Calculated properties

Cu-Rh-Zn compound CuRh2Zn in I-4m2 | DFT-PBEsol | volume: 13.0 Å³/atom
Mg1 N1 O1 Sc1 in P4/mmm, +2.4% uniaxial strain along [001] | DFT-PBEsol | volume: 10.6 Å³/atom
Zr-Ir-Cu-In compound ZrIrCuIn in F-43m | TM | volume: 16.7 Å³/atom
silver tin gallium fluoride (AgSnGaF6) in P3, +1.5% biaxial strain in the (0001) plane | BEEF-vdW | volume: 16.3 Å³/atom
high-pressure clinoenstatite (magnesium metasilicate) in C2/c, at 2 GPa | PET-MAD-S 1.6 (machine-learned potential) | volume: 9.9 Å³/atom; vs measured: MgSiO3 (Pbca) at ambient pressure: volume = 10.39 Å³/atom (diffraction)
sodium copper aluminum selenide (NaCuAl2Se4) in I-4 | DFT-PBEsol | volume: 23.6 Å³/atom
ordered Al0.25In0.75P0.75Sb0.25 in Pm, +1.2% uniaxial strain along [100] | DFT (LDA) | volume: 25.6 Å³/atom
ordered HgS0.8Se0.2 in I-4 | DFT-PBEsol | volume: 26.0 Å³/atom
V-Pt-Al compound VPt2Al in Fm-3m | SCAN+rVV10 | volume: 14.4 Å³/atom
W-Ir-Ni compound W2IrNi in Pmm2 | DFT-r2SCAN | volume: 14.1 Å³/atom
ordered Ga0.2Al0.8P0.2As0.8 in Imm2, at 6 GPa | DFT-PBEsol | volume: 20.8 Å³/atom
As1 Ga1 N3 Sb3 in P3m1 | BEEF-vdW | volume: 20.6 Å³/atom
copper(I) fluoride (CuF) in I4/mmm | rVV10 | volume: 12.2 Å³/atom
ordered Ta0.5Nb0.5Co3 in Fm-3m, +3% biaxial strain in the (110) plane | DFT-r2SCAN | volume: 12.2 Å³/atom
RuGa3 in P42/mnm | DFT-PBEsol | volume: 17.4 Å³/atom; vs measured: volume = 17.56 Å³/atom (diffraction)
yttrium palladium phosphide (YPdP) in P63/mmc, +3% biaxial strain in the (0001) plane | DFT (LDA) | volume: 18.3 Å³/atom
Sc-Ir-Rh-Ga compound ScIrRhGa in I-4m2 | BEEF-vdW | volume: 15.4 Å³/atom
potassium sodium copper arsenide (KNaCuAs) in Ama2 | DFT-HSE06 | volume: 25.1 Å³/atom
Ta-Nb-Mo compound Ta2NbMo5 in C2/m | DFT-r2SCAN | volume: 16.4 Å³/atom
ordered CdBeS1.5Se0.5 in R3m, -1% uniaxial strain along [1-100] | DFT-PBEsol | volume: 19.8 Å³/atom
ordered HgS0.25Se0.75 in P3m1 | r2SCAN+D3(BJ) | volume: 28.2 Å³/atom
Ru2Ni2GeSi in P4mm | DFT-PBEsol | volume: 12.4 Å³/atom
POFCl2 in P21/c, at 4 GPa | MACE-MPA-0+D3(BJ) (machine-learned potential) | volume: 17.9 Å³/atom
C40 NbSi2 in P6222 | rVV10 | volume: 15.0 Å³/atom; vs measured: volume = 14.60 Å³/atom (diffraction)